crystal & symmetry & system & method & least direct gap by G0W0 from r2SCAN [eV] & excess of the least direct gap over the band gap by G0W0 from r2SCAN [eV] & measured \\
\hline
Be2B2O5 & P21 & start: r²SCAN & G0W0 from r2SCAN & 12.01 & 0.42 & - \\
SiC & Pbca & start: r²SCAN & G0W0 from r2SCAN & 4.17 & 0.39 & SiC (cubic, F-43m): smallest direct gap 6.0 eV (300 K) \\
AgSbP2Se6 & P-31c & start: r²SCAN & G0W0 from r2SCAN & 1.91 & 0.10 & - \\
Zr3N4 & Pnma & - & G0W0 from r2SCAN & 0.57 & 0.00 & Zr3N4 (cubic Th3P4 type, I-43d): band gap 1.6 eV (direct; spectroscopy combined with theory, soft X-ray spectroscopy) \\
LiCaAlN2 & P2_1/c & - & G0W0 from r2SCAN & 4.78 & 0.02 & - \\
ZnS2O7 & P-1 & - & G0W0 from r2SCAN & 8.79 & 0.02 & - \\
BaIn2Po4 & I422 & start: r²SCAN & G0W0 from r2SCAN & 1.64 & 0.54 & - \\
LiAlGeO4 & R3 & start: r²SCAN & G0W0 from r2SCAN & 7.47 & 0.02 & - \\
RbYS2 & R-3m & - & G0W0 from r2SCAN & 4.81 & 0.74 & - \\
CsSrBi & P4/nmm & start: r²SCAN & G0W0 from r2SCAN & 1.92 & 0.08 & - \\
K3Ag2Te2Cl & R-3m & start: r²SCAN & G0W0 from r2SCAN & 1.96 & 0.00 & - \\
Li3NbO4 & P-43m & start: r²SCAN & G0W0 from r2SCAN & 8.08 & 0.03 & - \\
LiBF4 & Cmcm & - & G0W0 from r2SCAN & 14.64 & 0.07 & - \\
HgIn2S4 & Fd-3m & start: r²SCAN & G0W0 from r2SCAN & 1.77 & 0.24 & smallest direct gap 1.75 eV (optical reflection) \\
Rb(ClO4)Ne & F-43m & start: r²SCAN & G0W0 from r2SCAN & 10.00 & 0.00 & - \\
NaCoS2 & R-3m & start: r²SCAN & G0W0 from r2SCAN & 1.65 & 0.11 & - \\